Calculated properties

## CeIn₃ in Pm3̄m
revTPSS results
lattice parameter a: 4.621 Å
experimental value: a = 4.687 Å

## ErVO₄ (erbium orthovanadate) in I4₁/amd
RPBE results
lattice parameter a: 7.211 Å
unit-cell edge length c: 6.323 Å
experimental value: a = 7.1, c = 6.279 Å (zircon)

## spinel MnFe2O4 in Fd-3m
r2SCAN0 results
lattice parameter a: 8.482 Å
experimental value: a = 8.5 Å (spinel, bulk)

## Bi2MnTe4 in R-3m
GGA-PBEsol results
lattice parameter a: 4.272 Å
unit-cell edge length c: 40.385 Å
experimental value: a = 4.309, c = 40.679 Å (10 K, neutron powder diffraction)

## tetragonal dimolybdenum nitride
revPBE results
lattice parameter a: 4.266 Å
unit-cell edge length c: 8.061 Å
experimental value: a = 4.21, c = 8.06 Å (tetragonal)

## monoclinic potassium chlorate in P2₁/m
SCAN results
lattice parameter a: 4.613 Å
b: 5.548 Å
unit-cell edge length c: 6.833 Å
β: 107.71 degrees
experimental value: a = 4.657, b = 5.591, c = 7.099 Å (single crystal, single-crystal X-ray diffraction, on the paper's own axes)

## Na₂CdGe₂Se₆ in Cc
GGA-PBE results
lattice parameter a: 7.786 Å
b: 13.438 Å
unit-cell edge length c: 12.385 Å
β: 99.04 degrees

## α-KHF2 in I4/mcm
GGA-PBEsol results
lattice parameter a: 5.626 Å
unit-cell edge length c: 6.761 Å
experimental value: a = 5.67, c = 6.81 Å (tetragonal)

## stannite copper zinc germanium selenide in I4̄2m
B3LYP results
lattice parameter a: 5.695 Å
unit-cell edge length c: 11.484 Å
experimental value: a = 5.61, c = 11.047 Å (stannite, 300 K)

## TmAu3 in Pmmn
r2SCAN+rVV10 results
lattice parameter a: 4.937 Å
b: 6.012 Å
unit-cell edge length c: 5.067 Å
experimental value: a = 5.068, b = 6.03, c = 4.93 Å (diffraction, on the paper's own axes)

## H₃PO₄ (phosphoric acid) in P2₁/c
GGA-PBEsol results
lattice parameter a: 5.931 Å
b: 4.719 Å
unit-cell edge length c: 12.097 Å
β: 97.67 degrees

## β-gallium oxide
B3LYP results
lattice parameter a: 12.402 Å
b: 3.068 Å
unit-cell edge length c: 5.852 Å
β: 103.81 degrees
experimental value: a = 4.982, c = 13.433 Å (298 K, on the paper's own axes)

## rhombohedral antimony telluride
AM05 results
lattice parameter a: 4.265 Å
unit-cell edge length c: 32.037 Å
experimental value: a = 4.269, c = 30.465 Å (295 K, synchrotron powder diffraction)

## NiAs-type PtSn in P6₃/mmc
r2SCAN meta-GGA results
lattice parameter a: 4.137 Å
unit-cell edge length c: 5.475 Å
experimental value: a = 4.1, c = 5.43 Å (NiAs type, composition may deviate from nominal)

## rock-salt barium sulfide
optB88-vdW results
lattice parameter a: 6.392 Å
experimental value: a = 6.388 Å (cubic, 298 K)

## LaOBr (lanthanum oxybromide) in P4/nmm
HSE06 hybrid DFT results
lattice parameter a: 4.081 Å
unit-cell edge length c: 8.274 Å
experimental value: a = 4.145, c = 7.359 Å (PbFCl type)